{"compound": "Co1 Ni1 Zr1", "space_group": "Imma", "system": "(1 1 0) face", "method": "r²SCAN", "surface energy σ [J/m2]": 2.1}
{"compound": "O8 Ti3 Zr1", "space_group": "Cmmm", "method": "r2SCAN+U", "net spin moment [μB per atom]": 0.0}
{"compound": "Gd2 O6 Se1", "space_group": "I4̄2m", "method": "r²SCAN", "highest magnetic moment on any atom [μB]": 6.86, "saturation magnetization [T]": 0.00, "min(E_non-FM) − EFM [meV per magnetic atom]": -4}
{"compound": "LiVMoO6", "space_group": "Cm", "method": "HSE06", "computed band-gap energy [eV]": 4.2}
{"compound": "Ag5 Cl1 I4", "space_group": "R3m", "method": "r2SCAN+rVV10", "ΔHf [eV atom⁻¹]": -0.3}
{"compound": "MgGa2SiN4", "space_group": "Pmn21", "method": "optB86b-vdW", "volume per atom [Å³/atom]": 11}
{"compound": "half-Heusler MgPdSb", "space_group": "F4̄3m", "system": "(3 1 1) face", "method": "r2SCAN+rVV10", "surface energy σ [J/m2]": 1.2}
{"compound": "Cd1 Hg1 O2", "space_group": "C2/m", "method": "HSE06", "computed band-gap energy [eV]": 1.9}
{"compound": "ScAsS", "space_group": "P4/nmm", "method": "r²SCAN", "volume per atom [Å³/atom]": 18}
{"compound": "Ba1 S3 Te1", "space_group": "Pnma", "system": "zinc at the tellurium position", "method": "the study of a defect (r2SCAN+rVV10, against HSE06's band edges)", "energy of formation of the defect with the Fermi energy at the gap centre, in the growth limit that favours it [eV]": 1.62, "defect formation energy E_f (most stable site, EF at mid-gap, growth conditions favoring the defect) [eV]": 1.62}
{"compound": "K1 Nb12 S16", "space_group": "P3̄", "system": "no spin", "method": "r²SCAN", "ΔHf [eV atom⁻¹]": -1.4}
{"compound": "Ca7 Ge1 O48 Pd8 Te8", "space_group": "P3", "method": "r2SCANh", "volumetric mass density [g/cm3]": 5.40, "E_hull (compound itself excluded from the hull) [meV per atom]": 48}
{"compound": "B2 Co1 Fe2", "space_group": "P4/mbm", "method": "r²SCAN", "bulk modulus K [GPa]": 243}
{"compound": "Pr3ScCo8Sb8", "space_group": "P4/mmm", "method": "r²SCAN", "volume per atom [Å³/atom]": 20}
{"compound": "tetraphosphorus hexasulfide (P₄S₆)", "space_group": "P2₁/c", "method": "r2SCAN+rVV10", "net spin moment [μB per atom]": 0.0}
{"compound": "Fe5 Ga3", "space_group": "Cmmm", "method": "r2SCAN+rVV10", "surface energy for the energetically favored orientation and termination [J/m2]": 1.35}
{"compound": "La3 Nb1 O7", "space_group": "Cmcm", "method": "HSE06", "volume per atom [Å³/atom]": 15, "lab value": "volume = 15.01 Å³/atom (diffraction)"}
{"compound": "Al3 La4 O10", "space_group": "I4/mmm", "method": "r²SCAN", "net spin moment [μB per atom]": 0.0}
{"compound": "B4 Ta1 W3", "space_group": "Pmm2", "system": "(1 1 0) face", "method": "r²SCAN", "surface energy σ [J/m2]": 2.6}
{"compound": "Cl1 Se1 Ti1", "space_group": "P2₁/m", "system": "(0 0 1) face", "method": "r2SCAN+rVV10", "work function Φ [eV]": 5.4}
{"compound": "Fe5Co4", "space_group": "I4/mmm", "system": "(112) surface", "method": "r²SCAN", "surface energy σ [J/m2]": 2.8}
{"compound": "Fe1 Pt2", "space_group": "I4₁/amd", "method": "r²SCAN", "highest magnetic moment on any atom [μB]": 3.41, "saturation magnetization [T]": 1.08, "spin polarization ratio at the Fermi energy (absolute value) [%]": 32, "min(E_non-FM) − EFM [meV per magnetic atom]": 12}
{"compound": "Cu4 Dy4 K2 S9", "space_group": "C2/m", "method": "r²SCAN", "bulk modulus K [GPa]": 61}
{"compound": "Mg2ZnO3", "space_group": "Cmcm", "method": "HSE06", "volume per atom [Å³/atom]": 11}